First-principles data

| formula | space group | theory | remark | result | experiment |
|---|---|---|---|---|---|
| CsCl-type RhSc | - | DFT-r2SCAN | - | volume 16.5 Å^3/atom | volume 16.45 Å³/atom (diffraction) |
| TbFeO3 | Pnma | r2SCANh | in its own antiferromagnetic order; 4f moments left out | magnetic moment per atom 0.00 Bohr magnetons per atom | - |
| defect chalcopyrite mercury gallium selenide | I-4 | DFT-PBE | - | volume 27.1 Å^3/atom | - |
| aragonite-type lead carbonate | - | PET-MAD (a learned potential that was trained on r2SCAN), at its own relaxed structure and not DFT's | - | volume 13.6 Å^3/atom | volume 13.54 Å³/atom (diffraction) |
| thallium arsenic selenide | R3m | vdW-DF2 | - | lattice constant a 10.595 angstrom; lattice parameter c 7.489 angstrom | a = 9.87, c = 7.094 Å (single crystal) |
| NbTbBa₂O₆ | I4/m | r2SCAN0 | - | volume 15.0 Å^3/atom | volume 15.19 Å³/atom (diffraction) |
| C15 cerium dialuminide | - | HSE06+D3 | in its own antiferromagnetic order | magnetic moment per atom 0.00 Bohr magnetons per atom | - |
| praseodymium dihydride | Fm-3m | SCAN | - | heat of formation -0.72 eV/atom | formation enthalpy -200 kJ/mol (single crystal, 298 K) |
| hercynite (iron aluminate) | - | DFT-PBE | in its own antiferromagnetic order | magnetic moment per atom 0.00 Bohr magnetons per atom | - |
| rhombohedral nickel(II) sulfide | - | r2SCAN0 | - | spin magnetic moment of Ni 1.35 μB | NiS (B8 (NiAs type), P63/mmc): ordered moment 1.5 μB (for Ni, at 0 K) |
| calciotantite (Ta₄CaO₁₁) | - | r2SCAN0 | - | calculated Eg (direct) 6.35 eV | band gap 4.5 eV (optical transmission) |
| dwornikite (NiSO₄·H₂O) | - | HSEsol | - | volume 9.3 Å^3/atom | volume 9.49 Å³/atom (113 K, diffraction) |
| lanthanum orthoferrite (LaFeO₃) | - | DFT (LDA) | - | volume 10.7 Å^3/atom | volume 12.14 Å³/atom (275 K, diffraction) |
| CdI2-type VCl2 | P-3m1 | r2SCAN+rVV10 | - | cohesion energy 4.29 eV/atom | cohesive energy 3.98 eV per atom (heats of formation) |
| AlHfAu₂ | Fm-3m | DFT-HSE06 | - | volume 17.8 Å^3/atom | - |
| FePS3 | C2/m | revTPSS | it relaxed far from the starting structure | spin magnetic moment of Fe 3.31 μB | ordered moment 4.52 μB (monoclinic layered, single crystal, for Fe, 2 K, single-crystal neutron diffraction) |